DFT results

A neutral Si vacancy (site 2 of 3) in SrSi2 (Pnma) (24-atom cell) was studied in r2SCAN meta-GGA, where its computed widest gap near the Fermi level equals 0.395 eV and its computed gap between filled and empty levels equals 0.133 eV. Experiment gives undoped SrSi2 (P4332) a band gap of 0.04 eV (polycrystal, electrical transport).
A neutral vacancy on the selenium sublattice (site 3 of 3) in Mo<sub>4</sub>SSe<sub>3</sub>Te<sub>4</sub> (No. 6) (24 atoms per supercell) was studied in TPSS (remark: doubtful), where its net spin moment of the cell equals 0.125 μB and its largest spin moment on one atom equals 0.066 μB.
Ca3Ag3P2As (P-62m) was studied in PET-MAD-S 1.6 (machine-learned potential), where its bulk modulus equals 69 GPa.
A neutral vacancy on the boron sublattice in B<sub>4</sub>SbP<sub>3</sub> (No. 215) (32 atoms per supercell) was studied in HSE06 hybrid DFT (remark: doubtful), where its net spin moment of the cell equals 0.249 μB and its largest spin moment on one atom equals 0.017 μB.
The (010) surface of CaC2-II (C2/c) (6.1 Å film) was studied in DFT (PBE), where its computed smallest direct gap equals 1.863 eV.
Within DFT (PBEsol), Ge<sub>2</sub>BiSb<sub>3</sub>Te<sub>5</sub>Se<sub>3</sub> (No. 8) is found to have a volume of 30 Å³/atom.
Within DFT (PBE), rutile VO2 (P42/mnm) is found to have a density of states within about 0.2 eV of the Fermi level of 0.514 states/eV per atom, a spin polarisation near the Fermi level of 97.97 % and a largest spin moment on one atom of 1.034 μB.
Within DFT (PBEsol), neutral tungsten on the germanium site (next to 2 Ge, 3 Si and 5 W) in WGeSi (No. 38) (24 atoms per supercell) is found to have a density of states within about 0.4 eV of the Fermi level of 0.311 states/eV per atom.
A (1 0 0) slab of BAl<sub>2</sub>P<sub>2</sub>As (No. 44) (t<sub>film</sub> = 5.5 Å) was studied in r2SCAN meta-GGA, where its electron affinity equals 5.1 eV.
The (11-20) surface of O3-type NaCrS2 (R-3m) (8.8 Å film) was studied in BLYP, where its electron affinity equals 3.7 eV.
A substitutional germanium impurity in a sheet of P (1-in-32 replacement) was studied in r2SCAN meta-GGA, where its lattice constant a equals 3.290 Å, its height between the outermost atoms equals 1.310 Å, its mean distance from the doped site to its 3 nearest neighbours equals 2.321 Å and its change in area per atom equals 1.380 %.
P substituting for Se (site 2 of 3) in In3GaSe3S (P3m1) (under -1.5% of biaxial strain in the (0001) plane (on the ordered crystal's own axes), 1 in 12) was studied in PBE+D3(BJ), where its lattice constant a equals 3.867 Å, its lattice constant c equals 16.37 Å, its mean distance from the doped site to its 3 nearest neighbours equals 2.353 Å and its change in volume per atom equals -1.835 %.
Within DFT-LDA, a (1 1 0) slab of SC16 GaAs (No. 205) (t<sub>film</sub> = 12.2 Å) is found to have a mean distance to the nearest neighbour of 2.417 Å, a distance between the film's outermost nuclei of 12.11 Å and a shortest distance between two atoms of 2.369 Å.
A sheet of Mo3S5Se (Cm) (1 layer) was studied in DFT-LDA (remark: doubtful), where its electron affinity equals 4.2 eV.
Within PBE+D3(BJ), a (1 0 0) slab of Zn<sub>5</sub>S<sub>2</sub>Se<sub>3</sub> (No. 119) (t<sub>film</sub> = 8.0 Å) is found to have an ionization potential of 5.8 eV.
A (1 0 0) slab of HfSnO<sub>4</sub> (No. 65) (t<sub>film</sub> = 10.2 Å) was studied in r2SCAN meta-GGA, where its surface energy equals 1.3 J/m2.
In<sub>2</sub>Ga<sub>2</sub>SbAs<sub>3</sub> (No. 6) was studied in PET-MAD-S 1.6 (machine-learned potential), where its longitudinal speed of sound in a polycrystal equals 4.130 km/s, its transverse speed of sound in a polycrystal equals 2.308 km/s and its elastic Debye temperature equals 254.4 K.
Within DFT (PBEsol), fluorine on the carbon site in HfC (No. 139) (+1% biaxial strain in the (001) plane, 1/16 doping) is found to have a lattice constant a of 3.289 Å, a lattice constant c of 4.599 Å, a mean distance from the doped site to its 6 nearest neighbours of 2.441 Å and a change in volume per atom of 0.274 %.
Within DFT (PBEsol), a 2D sheet of TaNbS<sub>4</sub> is found to have a lattice constant a of 3.299 Å, a mean distance to the nearest neighbour of 2.454 Å, a height between the outermost atoms of 3.148 Å, a mean distance from Ta to its 6 nearest neighbours of 2.457 Å and a mean distance from Nb to its 6 nearest neighbours of 2.465 Å.
Within r2SCAN meta-GGA, a neutral Sn-on-Pt antisite in LiCdPtSn (F-43m) (32-atom cell) is found to have a density of states within about 0.4 eV of the Fermi level of 0.244 states/eV per atom.
The (010) surface of Hg6SeTe5 (Cm) (6.8 Å film) was studied in PBE+D3 (remark: doubtful: it includes the strain energy of another functional's geometry), where its surface energy equals 0.3 J/m2.
GdYN2 (P4/mmm) was studied in MACE-MPA-0 (machine-learned potential) (remark: without LO-TO splitting), where its highest zone-center phonon equals 419 cm-1.
Within HSE06 hybrid DFT, a (0 1 0) slab of Al<sub>5</sub>PAs<sub>3</sub>Sb (No. 44) (t<sub>film</sub> = 8.2 Å) is found to have a computed smallest direct gap of 1.873 eV.
Within HSE03, Sn2Sb2SeTe4 (Cm) (remark: doubtful: the gap is so narrow that the bands may be crossed or inverted) is found to have a computed band gap of 0.1 eV.
AlIn<sub>3</sub> (No. 221) was studied in r2SCAN meta-GGA (remark: doubtful: it includes the strain energy of another functional's geometry), where its energy of mixing from Al and In in the Fm-3m structure equals 140.9 meV/atom.
Within DFT-LDA, sulfur on the bromine site in a sheet of NiBr<sub>2</sub> (1-in-24 replacement) (remark: doubtful: it includes the strain energy of another functional's geometry) is found to have a substitution energy of 1.0 eV.
A neutral Ge vacancy (site 5 of 5) in Pb2Ge5Si5 (P3m1) (36-atom cell) was studied in r2SCAN meta-GGA, where its mean outward shift of the defect site's first shell of neighbours equals -0.255 Å and its largest shift of a host atom equals 0.285 Å.
Within non-SCC DFTB (tight binding), CSi<sub>2</sub> (No. 44) (remark: doubtful: it relaxed to a cell whose proportions differ from the given one's by over 8%) is found to have a volume of 15 Å³/atom.
Fe substituting for W in TaWSSe3 (P3m1) (1 in 4) was studied in r2SCAN meta-GGA, where its density of states within about 0.4 eV of the Fermi level equals 0.482 states/eV per atom, its spin polarisation near the Fermi level equals 24.11 %, its net spin moment of the cell equals 1.928 μB and its largest spin moment on one atom equals 2.855 μB.
Within DFT (PBEsol), PtNiTe2 (R3m) is found to have a volume of 21 Å³/atom.
Aluminum on the silicon site in SnGe<sub>6</sub>Si (No. 156) (1-in-4 replacement) was studied in DFT (PBE), where its substitution energy equals 0.0 eV.
Within DFT (PBEsol), a neutral vacancy on the niobium sublattice in BNbO<sub>4</sub> (No. 141) (36 atoms per supercell) is found to have a computed widest gap near the Fermi level of 1.844 eV and a computed gap between filled and empty levels of 0.000 eV.